Calculated properties

In the lab, unstrained BeO (P63mc) shows a volume of 6.90 Å³/atom (diffraction). Within PBEsol, bromellite (BeO) (-1.5% uniaxial strain along [0001]) is found to have a cell volume per atom of 6.8 A^3/atom.
Within rev-vdW-DF2, WReS4 [P-6m2] (at 2 GPa) is found to have a cell parameter a of 3.145 angstrom, a unit-cell edge length c of 11.97 angstrom, a crystal density of 8.069 g/cm^3, a mean nearest-neighbor separation of 2.407 angstrom, a min. W–1NN distance of 2.410 angstrom and a longest W bond length in the first coordination shell of 2.410 angstrom.
Within PBEsol, CdZn2S2Te [P3m1] (+0.5% biaxial strain in the (11-20) plane) is found to have a cell parameter a of 4.054 angstrom, a unit-cell edge length c of 20.24 angstrom, a crystal density of 5.037 g/cm^3, a mean nearest-neighbor separation of 2.434 angstrom, a min. Cd–1NN distance of 2.510 angstrom and a longest Cd bond length in the first coordination shell of 2.757 angstrom.
Hf3Zr3N4O6 [Cm] (+3% uniaxial strain along [010], other dimensions held) was studied in PBE, where its E_strain equals 11.06 meV/atom and its uniaxial stress (+ tensile, − compressive) equals 8.322 GPa.
CoAuTe4 [P2_1/c] was studied in PET-OMat-S (machine-learned potential), where its lowest zone-center optical phonon frequency (negative if imaginary) equals 29.59 cm⁻¹.
Within TPSS, TlCuO [Cmme] is found to have a theoretical VBM–CBM gap of 0.00 eV.
Within LDA, MnCdO2 [P4/mmm] (on the lattice of MgCdO2) is found to have a theoretical VBM–CBM gap of 0.00 eV.
Cu3Al3N2F6 [P-4m2] was studied in PET-MAD-S 1.6 (machine-learned potential) (remark: without LO-TO splitting), where its highest optical phonon frequency at Γ equals 693 cm⁻¹.
NiSe [Fm-3m] (+1% biaxial strain in the (001) plane) was studied in PBEsol, where its near-Fermi-level density of states (DOS, window half-width ≈ 0.2 eV) equals 0.738 states/eV per atom, its Fermi velocity averaged over the Fermi surface equals 6.964 10⁵ m/s, its E_strain equals 2.432 meV/atom and its mean in-plane normal stress in the tension-positive convention equals 2.728 GPa.
PbGePBi [R3m] was studied in LDA, where its near-Fermi-level density of states (DOS, window half-width ≈ 0.2 eV) equals 0.399 states/eV per atom and its Fermi velocity averaged over the Fermi surface equals 6.808 10⁵ m/s.
In3GaP4 [P-43m] (-3% biaxial strain in the (001) plane) was studied in PET-OMat-S (machine-learned potential), where its E_strain equals 13.48 meV/atom and its mean in-plane normal stress in the tension-positive convention equals -3.013 GPa.
Within SevenNet-0 (machine-learned potential), YAlO3 [R32] is found to have a lowest zone-center optical phonon frequency (negative if imaginary) of 144.4 cm⁻¹.
Within EDIP (force field), 51R-SiC (+1.5% biaxial strain in the (0001) plane, other dimensions held) is found to have an E_strain of 8.165 meV/atom and a mean in-plane normal stress in the tension-positive convention of 8.251 GPa.
Within PBE, Ga5PAs4 [R3m] (+2% biaxial strain in the (0001) plane) is found to have an εzz (z normal to the (0001) plane) of -0.813 %.
Within PBE, HfSnS4 [Cmmm] is found to have a cell parameter a of 8.559 angstrom, a lattice parameter b of 8.712 angstrom, a unit-cell edge length c of 3.763 angstrom, a crystal density of 5.035 g/cm^3, a mean nearest-neighbor separation of 2.523 angstrom and a min. Sn–1NN distance of 2.533 angstrom.
Eu4Ag3InAs4 [P-6m2] (at 1.5 GPa) was studied in RPBE, where its theoretical VBM–CBM gap equals 0.00 eV.